When 4H-Ag is calculated with MEAM (force field), the volume is 17 Å³/atom. Experimentally, it has a volume of 18.04 Å³/atom (diffraction).
When intermetallic Mg2HfGa (No. 123) is calculated with SCAN+rVV10, the density of states within about 0.2 eV of the Fermi energy is 0.409 states/eV per atom and the average electron speed at the Fermi level is 5.463 10⁵ m/s.
We ran HSE on PdTeO3 (No. 11) ((001)-plane biaxial strain: +2%, cell clamped out of plane) and found that its computed smallest direct gap is 2.574 eV and its median ħω of optical transitions is 7.160 eV.
We ran rVV10 on C4H5N3Te (No. 2) (remark: doubtful) and found that its electron effective mass m* is 1.51 m0.
We ran SCAN on intermetallic Mo4RhPt (No. 216) (remark: doubtful: it includes the strain energy of another functional's geometry) and found that its enthalpy of formation is 0.2 eV per atom.
When intermetallic Y3NiIn5 (No. 189) is calculated with GGA-PBEsol, the density of states within about 0.2 eV of the Fermi energy is 0.355 states/eV per atom, the GH is 48.46 GPa, the Hill-averaged Young's modulus is 120.1 GPa, the single-crystal elastic constant C11 is 132.4 GPa, the single-crystal elastic constant C12 is 48.03 GPa and the single-crystal elastic constant C13 is 53.77 GPa.
We ran PET-OMat-S (machine-learned potential) on intermetallic Ta5Mn4Ir (No. 123) (uniaxial strain ε = -1.2% along [110]) and found that its volume is 15 Å³/atom.
When palladium tin phosphide (PdSn3P4) (No. 7) is calculated with SevenNet-l3i5 (machine-learned potential), the enthalpy of formation is -0.1 eV per atom.